Simulation summary

When GeTe (Fm-3m) is measured, the volume is 27.27 Å³/atom (diffraction). With DFT-LDA, we obtain for cubic germanium monotelluride (space group Fm3̄m) an average volume per atom of 25 Å^3/atom.
When unstrained MnS (Fm-3m) is measured, the volume is 17.82 Å³/atom (diffraction). Calculations on alabandite (manganese(II) sulfide) ((001) in-plane biaxial strain of +2.4%) with MACE-MPA-0 (machine-learned potential) (remark: not the ground state) yield an average volume per atom of 17 Å^3/atom.
Experimentally, BaTiO3 (R3m) has a volume of 12.84 Å³/atom (diffraction). Calculations on rhombohedral BaTiO3 (space group R3m) with DFT-LDA yield an average volume per atom of 12 Å^3/atom.
With RPBE, we obtain for tetragonal NaLuO₂ (space group I4₁/amd) an average volume per atom of 13 Å^3/atom.
Experimentally, RbAu (Pm-3m) has a volume of 34.41 Å³/atom (293 K, diffraction). Calculations on RbAu (space group Pm-3m) with PET-OMAD-S (machine-learned potential) yield an average volume per atom of 33 Å^3/atom.
Calculations on Mg4Ag3Au (space group Im-3m) with rSCAN yield an average volume per atom of 18 Å^3/atom.
Calculations on rhombohedral Ga₂Al₂Sb₃As (space group R3m) ((112̄0) in-plane biaxial strain of +0.5%) with DFT (PBE) yield an average volume per atom of 29 Å^3/atom.
With DFT (PBEsol), we obtain for tetragonal RuCuAl₄ (space group P4/mmm) an average volume per atom of 16 Å^3/atom.
In the lab, WO3 (P4/nmm) shows a volume of 13.83 Å³/atom (diffraction). With DFT-LDA, we obtain for WO3 (space group P4/nmm) an average volume per atom of 14 Å^3/atom.
Calculations on cubic Ir₂Sb (space group Fm3̄m) with DFT (PBEsol) yield an average volume per atom of 18 Å^3/atom.
Calculations on rhombohedral TiPSe₃ (space group R3̄) with PBE+D3(BJ) yield an average volume per atom of 21 Å^3/atom.
Experiment gives unstrained Sb (R-3m) a volume of 30.20 Å³/atom (diffraction). Calculations on rhombohedral antimony (space group R3̄m) ((0001) in-plane biaxial strain of +3.6%) with PET-OMat-S (machine-learned potential) yield an average volume per atom of 33 Å^3/atom.
Experiment gives unstrained TiAg (P4/mmm) a volume of 17.17 Å³/atom (diffraction). With PET-MAD-S 1.6 (machine-learned potential), we obtain for B11 TiAg (space group P4/nmm) (-1.5% strain applied along the [100] axis) an average volume per atom of 17 Å^3/atom.
With PBE+D3(BJ), we obtain for monoclinic WMoTe₄ (space group Pm) an average volume per atom of 24 Å^3/atom.
Calculations on hexagonal BaNi₄PbSi₂ (space group P6̄m2) with DFT (PBEsol) yield an average volume per atom of 17 Å^3/atom.
With DFT (PBE), we obtain for L21-TiNi₂Al an average volume per atom of 13 Å^3/atom.
With DFT (PBEsol), we obtain for cubic SnSi₃C₄ (space group P4̄3m) (-0.8% strain applied along the [111] axis) an average volume per atom of 12 Å^3/atom.
Calculations on orthorhombic Y₃GeN₃O₂ (space group Fmm2) ((001) in-plane biaxial strain of -0.75%) with CHGNet 0.3.0 (machine-learned potential) yield an average volume per atom of 13 Å^3/atom.
With DFT (PBE), we obtain for orthorhombic Sc₂Ga₂P₂SbAs (space group Pmm2) an average volume per atom of 26 Å^3/atom.
In experiments on unstrained CoFe (Pm-3m), the volume is 11.66 Å³/atom (diffraction). With MACE-MPA-0 (machine-learned potential), we obtain for orthorhombic CoFe (space group Imma) ((001) in-plane biaxial strain of +1.6%) an average volume per atom of 12 Å^3/atom.
In the lab, CaCN2 (R-3m) shows a volume of 14.54 Å³/atom (diffraction). With optB88-vdW, we obtain for CaCN2 (space group R-3m) an average volume per atom of 15 Å^3/atom.
With PET-OMAD-S (machine-learned potential), we obtain for HfTiSi2C4 (space group P3m1) (-1.5% biaxial strain in the (0001) plane) an average volume per atom of 12 Å^3/atom.
Calculations on rhombohedral NiAl₃ (nickel trialuminide) (space group R3̄m) ((0001) in-plane biaxial strain of +0.75%) with EAM (force field) yield an average volume per atom of 14 Å^3/atom.
Calculations on tetragonal ZrHfO₄ (space group P4̄m2) with MACE-MPA-0 (machine-learned potential) yield an average volume per atom of 12 Å^3/atom.